Calculated properties

PBEsol gives rutile NiF₂ (uniaxially strained by -0.8% along [110]) a lattice constant a of 4.617 Å, a lattice constant c of 3.056 Å, a density of 4.929 g/cm³, a mean distance to the nearest neighbour of 1.978 Å, a shortest distance from Ni to its first shell of neighbours of 1.971 Å and a longest distance from Ni to its first shell of neighbours of 2.001 Å. Experiment gives unstrained NiF2 (tetragonal, P42/mnm) a = 4.651, c = 3.084 Å and a density of 4.7 g/cm³.
PBE predicts that In₂GeSiO₇ in Cm, monoclinic has a lattice constant a of 6.719 Å, a lattice constant b of 8.858 Å, a lattice constant c of 4.888 Å, a density of 5.174 g/cm³, a mean distance to the nearest neighbour of 1.774 Å and a β of the conventional cell of 102.6 °.
r²SCAN predicts that CsCu2Cl3 in Cmcm has a lattice constant a of 9.814 Å, a lattice constant b of 12.23 Å, a lattice constant c of 5.262 Å, a density of 3.852 g/cm³ and a mean distance to the nearest neighbour of 2.509 Å. Experimentally, it has a = 9.498, b = 11.887, c = 5.594 Å (diffraction, on the paper's own axes).
PBEsol predicts that In3Al3P2As4 in Cm has a lattice constant a of 13.64 Å, a lattice constant b of 4.104 Å, a lattice constant c of 11.62 Å, a density of 4.443 g/cm³, a mean distance to the nearest neighbour of 2.474 Å and a β of the conventional cell of 115.2 °.
PBEsol predicts that YAgOSe in R3m, rhombohedral has a lattice constant a of 3.802 Å, a lattice constant c of 17.36 Å, a density of 6.687 g/cm³, a mean distance to the nearest neighbour of 2.440 Å, a shortest distance from Y to its first shell of neighbours of 2.273 Å and a longest distance from Y to its first shell of neighbours of 2.273 Å.
PBEsol gives MnO₂ in Pa3̄, cubic (non-spin-polarized) a lattice constant a of 4.580 Å, a density of 6.011 g/cm³ and a mean distance to the nearest neighbour of 1.875 Å. As measured, MnO2 (phase not stated) has a density of 5 g/cm³ (298 K).
PBE gives Pd₃NiCu₂B in Fd3̄m, cubic a lattice constant a of 11.20 Å.
PBEsol gives ZrMnAu in C2/m, monoclinic (-3% biaxial strain parallel to (010)) a lattice constant a of 10.59 Å, a lattice constant b of 3.196 Å, a lattice constant c of 6.428 Å, a density of 11.16 g/cm³, a mean distance to the nearest neighbour of 2.706 Å and a shortest distance from Au to its first shell of neighbours of 2.699 Å.
PBEsol predicts that Cu2FeSnS4 in Fmm2 has a lattice constant a of 7.601 Å, a lattice constant b of 7.610 Å, a lattice constant c of 10.50 Å, a density of 4.700 g/cm³, a mean distance to the nearest neighbour of 2.276 Å and a shortest distance from Sn to its first shell of neighbours of 2.484 Å. When Cu2FeSnS4 (tetragonal (stannite), I-42m) is measured, the density is 4.44 g/cm³ (calculated from lattice parameters, X-ray).
PBE gives a two-dimensional crystal of WReS₃Se (in-plane uniaxial ε = +1.5%, ⊥ shortest lattice translation) a lattice constant a of 3.171 Å, a lattice constant b of 5.641 Å, a mean distance to the nearest neighbour of 2.424 Å, a height between the outermost atoms of 3.420 Å, a shortest distance from Se to its first shell of neighbours of 2.521 Å and a longest distance from Se to its first shell of neighbours of 2.543 Å.
PBE+D3(BJ) predicts that HfVSSe₃ in P3m1, trigonal (uniaxially strained by +1% along [11̄00]) has a lattice constant a of 3.553 Å, a lattice constant c of 23.28 Å, a density of 6.543 g/cm³, a mean distance to the nearest neighbour of 2.550 Å, a shortest distance from Se to its first shell of neighbours of 2.517 Å and a longest distance from Se to its first shell of neighbours of 2.644 Å.
PBE predicts that LaAgCu in P-6m2 has a lattice constant a of 4.580 Å, a lattice constant c of 3.836 Å, a density of 7.395 g/cm³, a mean distance to the nearest neighbour of 2.852 Å, a shortest distance from Ag to its first shell of neighbours of 2.644 Å and a longest distance from Ag to its first shell of neighbours of 2.644 Å.
PBEsol predicts that Ti₂TaNi₂PdGe₃ in Amm2, orthorhombic (+0.75% biaxial strain parallel to (001)) has a lattice constant a of 3.736 Å, a lattice constant b of 10.81 Å, a lattice constant c of 6.382 Å, a density of 9.255 g/cm³, a mean distance to the nearest neighbour of 2.459 Å and a shortest distance from Ta to its first shell of neighbours of 2.574 Å.
PBE gives AuFeV2O7 in C2 (+1.5% biaxial strain in the (001) plane) a lattice constant a of 7.379 Å, a lattice constant b of 8.377 Å, a lattice constant c of 5.049 Å, a density of 5.191 g/cm³, a mean distance to the nearest neighbour of 1.786 Å and a shortest distance from V to its first shell of neighbours of 1.684 Å.
r²SCAN gives NbSb2 in C2/m (+0.8% biaxial strain in the (010) plane) a lattice constant a of 10.37 Å, a lattice constant b of 3.652 Å, a lattice constant c of 8.464 Å, a density of 8.056 g/cm³, a mean distance to the nearest neighbour of 2.875 Å and a shortest distance from Sb to its first shell of neighbours of 2.833 Å. Experimentally, NbSb2 (monoclinic marcasite-type, C2/m) has a = 10.23, b = 3.63 Å (ceramic, 300 K, powder XRD, on the paper's own axes). Experimentally, unstrained NbSb2 (monoclinic, C2/m) has a density of 8.22 g/cm³.
PBE gives ordered Ta₀.₅Nb₀.₅Co₃ in P4/mmm, tetragonal a lattice constant a of 3.637 Å, a lattice constant c of 7.274 Å, a density of 10.83 g/cm³, a mean distance to the nearest neighbour of 2.570 Å, a shortest distance from Ta to its first shell of neighbours of 2.572 Å and a longest distance from Ta to its first shell of neighbours of 2.575 Å.